EAM (force field) predicts that cubic WPt₃ (Pm3̄n) (remark: doubtful: the cell is unstable against strain in DFT) has a vL (polycrystal) of 3.903 km s⁻¹, a transverse elastic wave velocity in the polycrystal of 1.517 km s⁻¹ and a Debye temperature (elastic) of 202.2 K.
MACE-MPA-0 (machine-learned potential) predicts that cubic SrGeS₃ (Pm3̄m) has a vL (polycrystal) of 4.783 km s⁻¹, a transverse elastic wave velocity in the polycrystal of 2.479 km s⁻¹ and a Debye temperature (elastic) of 293.3 K.
PBEsol predicts that tetragonal Hf₂CrPt (P4/mmm) has a vL (polycrystal) of 4.242 km s⁻¹, a transverse elastic wave velocity in the polycrystal of 2.129 km s⁻¹ and a Debye temperature (elastic) of 277.9 K.
PBEsol predicts that cubic TiTa₂Mo (F4̄3m) has a vL (polycrystal) of 4.583 km s⁻¹, a transverse elastic wave velocity in the polycrystal of 2.027 km s⁻¹ and a Debye temperature (elastic) of 267.5 K.
PBEsol gives monoclinic FeIrZn₄ (C2/m) a vL (polycrystal) of 4.850 km s⁻¹, a transverse elastic wave velocity in the polycrystal of 2.520 km s⁻¹ and a Debye temperature (elastic) of 356.7 K.
PBEsol predicts that V2Pd2GeSi (Pmc21) (on the lattice of Ta2Pd2GeSi) has a vL (polycrystal) of 4.952 km s⁻¹, a transverse elastic wave velocity in the polycrystal of 2.393 km s⁻¹ and a Debye temperature (elastic) of 323.8 K.
PBEsol gives monoclinic MnRu₅Sn₆ (C2/m) a vL (polycrystal) of 5.056 km s⁻¹, a transverse elastic wave velocity in the polycrystal of 2.675 km s⁻¹ and a Debye temperature (elastic) of 332.5 K.
PBEsol gives B6As5Sb (Pm) a vL (polycrystal) of 7.306 km s⁻¹, a transverse elastic wave velocity in the polycrystal of 4.654 km s⁻¹ and a Debye temperature (elastic) of 627.1 K.
PBEsol gives Ti6Ga2O (Fm-3m) a vL (polycrystal) of 6.314 km s⁻¹, a transverse elastic wave velocity in the polycrystal of 3.211 km s⁻¹ and a Debye temperature (elastic) of 440.5 K.
PET-MAD-S 1.6 (machine-learned potential) gives GaSe (Fm-3m) a vL (polycrystal) of 4.046 km s⁻¹, a transverse elastic wave velocity in the polycrystal of 2.091 km s⁻¹ and a Debye temperature (elastic) of 255.2 K. Experiment gives GaSe (hexagonal, P63/mmc) a Debye temperature of 190 K (0 K).
r2SCAN gives orthorhombic TaTiCo₆ (Pmm2) (remark: doubtful) a vL (polycrystal) of 5.441 km s⁻¹, a transverse elastic wave velocity in the polycrystal of 2.860 km s⁻¹ and a Debye temperature (elastic) of 415.2 K.
PET-OMat-S (machine-learned potential) predicts that cubic CoCuAs (F4̄3m) has a vL (polycrystal) of 4.527 km s⁻¹, a transverse elastic wave velocity in the polycrystal of 1.974 km s⁻¹ and a Debye temperature (elastic) of 274.4 K.
PET-MAD-S 1.6 (machine-learned potential) gives cubic BeMg₃S₄ (P4̄3m) a vL (polycrystal) of 6.899 km s⁻¹, a transverse elastic wave velocity in the polycrystal of 3.504 km s⁻¹ and a Debye temperature (elastic) of 427.9 K.
PBEsol predicts that orthorhombic Fe₇Co (Pmmm) has a vL (polycrystal) of 6.382 km s⁻¹, a transverse elastic wave velocity in the polycrystal of 3.460 km s⁻¹ and a Debye temperature (elastic) of 518.0 K.
PBEsol gives orthorhombic MnFe₂Ge₃ (Cmmm) a vL (polycrystal) of 6.107 km s⁻¹, a transverse elastic wave velocity in the polycrystal of 3.424 km s⁻¹ and a Debye temperature (elastic) of 470.4 K.
r2SCAN predicts that monoclinic B₂Al₂P₃Sb (Cm) has a vL (polycrystal) of 7.640 km s⁻¹, a transverse elastic wave velocity in the polycrystal of 4.593 km s⁻¹ and a Debye temperature (elastic) of 581.5 K.
HSE06 gives cubic ScAgLiAl (F4̄3m) a vL (polycrystal) of 5.750 km s⁻¹, a transverse elastic wave velocity in the polycrystal of 3.446 km s⁻¹ and a Debye temperature (elastic) of 442.0 K.
HSE12s gives cubic LiCu₃ (Pm3̄m) a vL (polycrystal) of 4.215 km s⁻¹, a transverse elastic wave velocity in the polycrystal of 2.192 km s⁻¹ and a Debye temperature (elastic) of 315.4 K.
PET-OMat-S (machine-learned potential) predicts that NbCo7 (Fm-3m) has a vL (polycrystal) of 5.595 km s⁻¹, a transverse elastic wave velocity in the polycrystal of 3.040 km s⁻¹ and a Debye temperature (elastic) of 445.7 K.
MACE-MPA-0 (machine-learned potential) gives cubic TaNiCo₄ (F4̄3m) a vL (polycrystal) of 5.889 km s⁻¹, a transverse elastic wave velocity in the polycrystal of 2.932 km s⁻¹ and a Debye temperature (elastic) of 427.0 K.
PBEsol predicts that trigonal NaCrSe₂ (P3̄m1) has a vL (polycrystal) of 4.441 km s⁻¹, a transverse elastic wave velocity in the polycrystal of 2.540 km s⁻¹ and a Debye temperature (elastic) of 308.2 K.
PET-OMat-S (machine-learned potential) predicts that cubic MoMnFeGa (F4̄3m) has a vL (polycrystal) of 6.256 km s⁻¹, a transverse elastic wave velocity in the polycrystal of 3.218 km s⁻¹ and a Debye temperature (elastic) of 461.4 K.
PBEsol predicts that Mn3FeHg2Al2 (Fmmm) has a vL (polycrystal) of 4.660 km s⁻¹, a transverse elastic wave velocity in the polycrystal of 2.572 km s⁻¹ and a Debye temperature (elastic) of 350.8 K.
vdW-DF2 predicts that hexagonal ScSb (P6₃/mmc) (started as NiAs type) has a vL (polycrystal) of 4.620 km s⁻¹, a transverse elastic wave velocity in the polycrystal of 2.719 km s⁻¹ and a Debye temperature (elastic) of 294.7 K.
MACE-MPA-0 (machine-learned potential) predicts that TiFeCo4 (F-43m) has a vL (polycrystal) of 6.313 km s⁻¹, a transverse elastic wave velocity in the polycrystal of 3.087 km s⁻¹ and a Debye temperature (elastic) of 448.3 K.
MACE-MPA-0 (machine-learned potential) predicts that cubic MgTaRu₂ (Fm3̄m) has a vL (polycrystal) of 5.667 km s⁻¹, a transverse elastic wave velocity in the polycrystal of 3.050 km s⁻¹ and a Debye temperature (elastic) of 406.9 K.
PET-MAD-S 1.6 (machine-learned potential) predicts that Ca6Si2NF (Fm-3m) has a vL (polycrystal) of 6.644 km s⁻¹, a transverse elastic wave velocity in the polycrystal of 4.256 km s⁻¹ and a Debye temperature (elastic) of 499.9 K.
PBEsol predicts that PdTe (F-43m) has a vL (polycrystal) of 3.353 km s⁻¹, a transverse elastic wave velocity in the polycrystal of 0.470 km s⁻¹ and a Debye temperature (elastic) of 53.86 K. In experiments on PdTe (NiAs-type hexagonal, P63/mmc), the Debye temperature is 213 K (single crystal, calorimetric, low-temperature specific heat).
PET-OMat-S (machine-learned potential) predicts that cubic YAgCuIn (F4̄3m) has a vL (polycrystal) of 3.797 km s⁻¹, a transverse elastic wave velocity in the polycrystal of 1.852 km s⁻¹ and a Debye temperature (elastic) of 228.6 K.
PBEsol predicts that cubic YPd₂ (Fd3̄m) has a vL (polycrystal) of 4.718 km s⁻¹, a transverse elastic wave velocity in the polycrystal of 2.334 km s⁻¹ and a Debye temperature (elastic) of 296.8 K.
PET-MAD-S 1.6 (machine-learned potential) predicts that cubic BaPtPb (P2₁3) has a vL (polycrystal) of 2.542 km s⁻¹, a transverse elastic wave velocity in the polycrystal of 1.097 km s⁻¹ and a Debye temperature (elastic) of 115.7 K.
PET-OMat-S (machine-learned potential) gives cubic MoCu₃Te₄ (P4̄3m) a vL (polycrystal) of 2.830 km s⁻¹, a transverse elastic wave velocity in the polycrystal of 1.684 km s⁻¹ and a Debye temperature (elastic) of 187.6 K.